tetragonal Lu₂Mg₃Ti₂GeO₁₂ (space group I4₁/acd, No. 142) / r2SCAN / formation energy -3.14 eV per atom
Cu9Sc5Se12 (space group P2) / r2SCAN+rVV10 / free path beyond which half of the heat is carried at 300 K by the Boltzmann equation in r2SCAN 11.7 nm / mean lattice thermal conductivity with one isotope of each element at 300 K by the Boltzmann equation in r2SCAN 0.74 W/(m K) / share of the heat-carrying phonons' scattering that is by four-phonon collisions at 300 K by the Boltzmann equation in r2SCAN 31.2 %
orthorhombic ordered Na₀.₂Li₀.₈F (space group Immm, No. 71) / r2SCAN / volume 9.0 Å³ per atom
monoclinic AlAs₃Te₆ (space group Pm, No. 6) / HSEsol / calculated band gap 0.48 eV
ZnWO4 (space group P2/c) / Boltzmann equation in the hybrid HSE06 / share of the lattice thermal conductivity that is tunnelling between modes at 300 K by the Boltzmann equation in HSE06 10.00 % / ratio of the best direction's lattice thermal conductivity to the worst's at 300 K by the Boltzmann equation in HSE06 2.85 / lattice thermal conductivity in its worst direction at 300 K by the Boltzmann equation in HSE06 1.94 W/(m K) / mean width of the phonons, as a share of their frequency, at 300 K by the Boltzmann equation in HSE06 2.90 % / mean lattice thermal conductivity in HSE06 at 300 K 3.65 W/(m K) [expt.: thermal conductivity 4.54 W/(m K) (along c, 300 K, steady-state longitudinal heat flow)]
trigonal K₃V₅O₁₄ (space group P31m, No. 157) / r2SCAN / density 3.02 g/cm³ / energy above competing phases -12 meV/atom / cohesive energy 5.53 eV/atom
orthorhombic RhSiTe (space group Pbca, No. 61) / HSEsol / volume 18.2 Å³ per atom
triclinic Gd₉Ti₆NbO₂₈ (space group P1, No. 1) / r2SCAN (remark: the magnetic order is undecided) / largest atomic moment 6.85 μB
tetragonal Pd₆ZnBi (space group P4/mmm, No. 123) / r2SCAN / shear modulus 39 GPa / Young's modulus 109 GPa
tetragonal FeCo₉ (space group P4/m, No. 83) / r2SCAN / shear modulus 89 GPa / Young's modulus 234 GPa
NiPtS2 (space group P42/m) / r2SCAN / formation energy -0.42 eV per atom
Co3CrO6 (space group R3) / r2SCAN / density 6.17 g/cm³ / energy above competing phases 30 meV/atom / cohesive energy 5.03 eV/atom
(1-11)-oriented triclinic YBi₅Ti₃MoO₁₈ surface (space group P1, No. 1) / r2SCAN / surface energy 0.84 J/m²
Y2PaRu2 (space group C2/c) / anisotropic Eliashberg theory in PBEsol / superconducting temperature by anisotropic Eliashberg theory 12.5 K
Cu7B6Se6 (space group P-1) / r2SCAN / volume 15.0 Å³ per atom
CsSbTe (space group P21/m) / PBEsol / density 4.90 g/cm³ / energy above competing phases 95 meV/atom / states at Fermi level 0.09 per eV per atom